* tetragonal Ta2MoPd in P4/mmm: BEEF-vdW elastic constant C13 157.5 GPa, elastic constant C33 265.6 GPa, elastic constant C44 76.86 GPa, polarization-averaged intraband plasma energy 5.214 eV, bare in-plane plasma frequency ω_p,ab 4.919 eV, Drude plasma energy ħω_p along the c axis 5.759 eV
* Ti3SO5 in P31m: RPA@r2SCAN (remark: doubtful: the cell and its end members may not have kept one structure) enthalpy of mixing ΔH_mix from the P-3m1 end members TiS2 and TiO2 23.07 meV atom⁻¹
* monoclinic AgAuS in P21/m, biaxial ε_∥ = +2%, (100) plane: r2SCAN+D3(BJ) lowest Γ-point phonon frequency excluding acoustic modes (imaginary reported as negative) 12.84 cm⁻¹
* trigonal Hf4Si2CN in P-3m1: PBEsol (remark: without LO-TO splitting) maximum zone-center phonon frequency (no LO-TO splitting) 605 cm⁻¹
* orthorhombic SnZn3Se2Te2 in Amm2: PBEsol lowest Γ-point phonon frequency excluding acoustic modes (imaginary reported as negative) 29.93 cm⁻¹
* PbCl2 in P21/m, +0.5% biaxial strain in the (100) plane: LAK volume 30.8 A^3/atom [experimental value: unstrained PbCl2 (Pnma): volume 25.91 Å³/atom (diffraction)]
* tetragonal CaNi2GaSi in I4mm: PET-OMat-S (machine-learned potential) (remark: without LO-TO splitting) maximum zone-center phonon frequency (no LO-TO splitting) 360 cm⁻¹
* tetragonal ordered Mg0.5Zn0.5BeS2 in P-42m, biaxial ε_∥ = -1%, (001) plane: SevenNet-0 (machine-learned potential) lowest Γ-point phonon frequency excluding acoustic modes (imaginary reported as negative) 110.1 cm⁻¹
* monoclinic Mg4GeTe3S2 in Cm: MACE-MPA-0 (machine-learned potential) (remark: without LO-TO splitting) maximum zone-center phonon frequency (no LO-TO splitting) 261 cm⁻¹
* trigonal CaScCo2Pb2 in P-3m1: HSE06 heat of formation -0.02 eV/atom
* orthorhombic Ta3OsRu2Fe3Zn3 in Imm2: HISS density of states within about 0.4 eV of the Fermi energy 0.277 states/eV per atom, spin polarisation in the vicinity of the Fermi level 6.26 %, highest spin magnetic moment among all atomic sites 2.618 Bohr magnetons
* rhombohedral ordered In0.25Ga0.75N in R3m, under +0.75% shear between [1-100] and [11-20]: r2SCAN (remark: without LO-TO splitting) maximum zone-center phonon frequency (no LO-TO splitting) 729 cm⁻¹
* tetragonal cadmium diphosphide (CdP2) in I4122: LDA computed smallest valence-to-conduction band gap at the same k-point 1.526 eV [experimental value: CdP2 (P43212): band gap 2.02 eV (single crystal, 293 K)]
* rhombohedral Sc2Mn3Ir in R-3m: LDA computed VBM–CBM gap 0.00 eV
* orthorhombic La2Sc3P4As in Imm2, biaxial ε_∥ = +0.8%, (010) plane: r2SCAN lowest Γ-point phonon frequency excluding acoustic modes (imaginary reported as negative) 62.75 cm⁻¹
* orthorhombic Bi2TiO5 in Cmc21: HSE06 heat of formation -1.93 eV/atom
* marcasite iron disulphide, under 8 GPa pressure: r2SCAN (remark: without LO-TO splitting) maximum zone-center phonon frequency (no LO-TO splitting) 489 cm⁻¹ [experimental value: FeS2 (Pnnm) at ambient pressure: highest zone-centre phonon 455 cm⁻¹ (Raman scattering)]
* orthorhombic Mg3ZrSc2Pd6 in Immm: PET-OMAD-S (machine-learned potential) (remark: without LO-TO splitting) maximum zone-center phonon frequency (no LO-TO splitting) 277 cm⁻¹
* orthorhombic BaAgAuSe2 in Cmme: PBEsol isotropic aggregate V_S 1.391 km s⁻¹, θ_D^el 161.0 K
* tetragonal ordered Rb0.5K0.5HCl2 in I422: PBEsol lowest Γ-point phonon frequency excluding acoustic modes (imaginary reported as negative) 49.49 cm⁻¹, orientationally averaged electronic relative permittivity ε_r,∞ 2.570, directionally averaged long-wavelength refractive index 1.603, birefringence n_∥ − n_⊥ relative to the optic axis -0.131
* SrNa2SiSSe3 in Cm: MACE-MPA-0 (machine-learned potential) heat of formation -1.18 eV/atom
* tetragonal Ti3VIn2 in P4/mmm, under 10 GPa pressure: PET-OMat-S (machine-learned potential) volume 16.6 A^3/atom
* trigonal ordered Sc0.25Ga0.5Al0.25N in P3m1, biaxial ε_∥ = -3%, (0001) plane: OFR2 elastic strain energy 26.02 meV atom⁻¹, mean in-plane stress (negative in compression) -11.85 GPa
* tetragonal Ti5Cu3 in P4/mmm: r2SCAN+rVV10 density of states within about 0.2 eV of the Fermi energy 0.784 states/eV per atom
* LuInSe2 in R-3m: M06-SX computed smallest valence-to-conduction band gap at the same k-point 1.996 eV
* triclinic Mg6S2Te3Se in P1: HISS (remark: doubtful) harmonic mean of the directional hole effective masses 0.785 m₀
* rhombohedral LaAuSi2 in R-3m, cell parameters taken from LaRhSi2: LDA density of states within about 0.2 eV of the Fermi energy 0.179 states/eV per atom, mean Fermi speed 4.920 10⁵ m/s
* SrRu2O6 in P-31m: revTPSS heat of formation -1.39 eV/atom
* orthorhombic NbVFe in Imma: PBEsol B_0 233 GPa
* TiAl in Pnma: EAM (force field) (remark: doubtful: it relaxed to a cell whose proportions differ from the given one's by over 8%) volume 17.1 A^3/atom
* tetragonal ordered Mg0.75Cd0.25Se in P-4m2: HSE06 lowest Γ-point phonon frequency excluding acoustic modes (imaginary reported as negative) 48.85 cm⁻¹
* hexagonal BaPdO3 in P6322: SG4 lowest Γ-point phonon frequency excluding acoustic modes (imaginary reported as negative) -53.09 cm⁻¹, orientationally averaged electronic relative permittivity ε_r,∞ 5.242, directionally averaged long-wavelength refractive index 2.289